With r2SCAN, we obtain for MgAgAs-type TiPtGe (+0.5% equibiaxial strain in (111)) a volume of 17.6 A^3/atom. With PBEsol, we obtain for BaSrTi2O6 in R3m (-1% biaxial strain in the (0001) plane) (remark: doubtful) a static dielectric constant ε0 of 146.7. In experiments on unstrained Ba0.5Sr0.5TiO3 (alloy, Pm-3m), the static permittivity is 1164 (ceramic, 298 K). With MACE-MPA-0 (machine-learned potential), we obtain for L12 FeCu3 in Pm-3m (remark: not the ground state) an enthalpy of formation of 0.19 eV/atom. With PBE, we obtain for Ta2Nb2CN3 in P4/mmm (P = 6 GPa) a mean density of states in a window of roughly ±0.2 eV centred on EF of 0.467 states/eV per atom. Calculations on LiTaO3 in P4/mbm with SevenNet-0 (machine-learned potential) yield an enthalpy of formation of -2.66 eV/atom. In experiments on LiTaO3 (rhombohedral, R3c), the formation enthalpy is -1416 kJ/mol (powder, 298 K, oxide melt solution calorimetry with thermochemical cycle). Calculations on MgPb in Pmma (uniaxial [010] strain of -1%) with PBE (remark: doubtful) yield a strain-induced change in total energy of 0.248 meV per atom. Calculations on RbAgBi2O4 in C2 with HSE06@PBE yield a calculated bandgap energy of 3.16 eV. With LDA, we obtain for YCo3 in R-3m (-2.4% equibiaxial strain in (0001)) a mean density of states in a window of roughly ±0.4 eV centred on EF of 1.496 states/eV per atom, a spin polarization near EF of -30.42 % and a largest atomic spin magnetic moment of 1.016 μ_B. When unstrained YCo3 (R-3m) is measured, the ordered moment is 0.55 μB (single crystal, for Co, polarised neutron diffraction).